DFT results

SrMg2N2 (P-3m1); PBEsol0; calculated largest spacing between adjacent energy levels near the Fermi level 3.451 eV; calculated gap between the highest occupied and lowest unoccupied levels 3.451 eV
GeSb2SeTe3 (R3m), sheet, 1 layer; rev-vdW-DF2; cleavage energy Ecl 0.44 J/m2
galena (PbS) (Fm-3m); DFT-r2SCAN; V/N 26.5 Å3/atom [measured: volume 26.06 Å³/atom (250 K, diffraction)]
Al6AsP2Sb3 (Pmm2); PET-OMat-S (machine-learned potential); E_form -0.32 eV per atom
Si2CGe (R3m), neutral Ge-on-Si antisite (next to 1 C), 28-atom cell, from the pure elements; DFT-PBEsol; formation energy E_f 0.53 eV
ordered Sn0.2Ge0.8 (Imm2); GFN1-xTB (tight binding); B0 69 GPa
NbVO5 (Cm); DFT-PBEsol; calculated direct band gap 1.996 eV
delta′-NbN (P63/mmc), (10-10) surface, 10.2 Å film; PET-OMat-S (machine-learned potential); surface energy 1.77 J/m2
TiMoN2 (P6_3/mmc), point defect Ti_Mo^{0}, 32-atom cell, from the pure elements; MACE-MPA-0 (machine-learned potential); formation energy E_f -2.22 eV
HgLi3 (Fm-3m); DFT (LDA); calculated energy gap 0.00 eV
TiSnS3Se (Pm); DFT (LDA) (remark: doubtful: it includes the strain energy of another functional's geometry); E_form -0.85 eV per atom
ordered InTe0.25Se0.5S0.25 (Cm), isolated sheet, 1 layer; PBE+D3(BJ); cleavage energy Ecl 0.30 J/m2
CoNi2Si6(100) surface (I4/mmm), 5.7 Å film; DFT-r2SCAN; electronic density of states near the Fermi level (within about 0.2 eV) 0.516 states/eV per atom
TaSiC2(11-20) surface (R3m), 9.6 Å film; DFT-PBEsol; work function Φ 4.08 eV
NbCrN (P4/nmm), (100) surface, 4.5 Å film; CHGNet 0.3.0 (machine-learned potential); surface energy 1.73 J/m2
PtSSe, point defect N_S in a sheet, 1 in 12; DFT-PBE (remark: doubtful); work function Φ 5.45 eV